| Crystal | Space group | System | Method | Remark | Computed band gap [eV] | measured |
|---|---|---|---|---|---|---|
| SnGeSb4Te8 | Pm | sheet, 1 layer | HSEsol | - | 0.40 | - |
| CaAg2SnS4 | I-42m | - | optB88-vdW | - | 1.02 | - |
| KTlCl2(110) | Fm-3m | film 8.0 angstroms in thickness | hybrid DFT (HSE06) | - | 4.35 | - |
| HfPtPb | - | (110) film, about 11 Å thick, with Ge for the outermost Pb | SOGGA | - | 0.00 | - |
| RbAu2AsS4 | I222 | (010) surface, 11.8 Å film | hybrid DFT (HSE06) | - | 2.70 | - |
| TiHfZr7 | P-6m2 | - | DFT (PBEsol) | - | 0.00 | - |
| CdZn4Se4Te | R3m | (11-20) surface, 6.1 Å film | HISS+SOC | - | 2.84 | - |
| LiTlHgTe2(110) | C2/m | film 8.6 angstroms in thickness | hybrid DFT (HSE06) | - | 1.87 | - |
| IrCu2In3 | C2/m | - | N12 | - | 0.00 | - |
| SrZrPt2 | - | (110) film, about 10 Å thick (on the ordered crystal's own axes), with Ba for the outermost Sr | hybrid DFT (HSE06) | - | 0.00 | - |
| AsP | P3m1 | sheet, 2 layers | HSE06+D3(BJ) | - | 1.66 | bulk P0.5As0.5 (alloy, Cmce): band gap = 0.26 eV (absorption edge from polarised infrared reflection) |
| H6InGaN2F6 | Cm | - | hybrid DFT (HSE06) | - | 6.83 | - |
| CoSe2 | - | (100) film, about 9 Å thick, with S for the outermost Se | DFT (PBEsol) | - | 0.00 | - |
| MgZnPt6 | Fm-3m | - | DFT (PBEsol) | - | 0.00 | - |
| BaAg2Al | - | (11-20) film, about 11 Å thick (on the ordered crystal's own axes) | hybrid DFT (HSE06) | - | 0.00 | - |
| AgPS | Pnma | - | hybrid DFT (HSE06) | - | 0.86 | - |
| Ir2Ni5Pt7Ag2 | I-42m | - | HSE03 | - | 0.00 | - |
| Ga2PAs | - | (110) film, about 10 Å thick, with N for the outermost As | DFT (PBEsol) | doubtful: the cells may differ in a second way, such as a distortion that only some of them made, so their differences needn't come from the stated change | 0.18 | - |
| ZrVGe(001) | I4/mmm | film 21.6 angstroms in thickness | hybrid DFT (HSE06) | - | 0.00 | - |
| InCu2Ga | P4/mmm | - | DFT (r2SCAN) | - | 0.00 | - |
| ZrPt2S2Se4 | Cm | sheet, 2 layers | r²SCAN+rVV10 | - | 0.98 | - |
| TiAl5 | Cmmm | (100) surface, 7.9 Å film | DFT (PBEsol) | - | 0.00 | - |
| InBSb2(11-20) | P3m1 | film 4.0 angstroms in thickness | hybrid DFT (HSE06) | - | 1.25 | - |
| BaSnO3(11-20) | R-3 | film 8.5 angstroms in thickness | HSE12 | - | 4.39 | bulk BaSnO3 (perovskite, Pm-3m): band gap = 3.1 eV |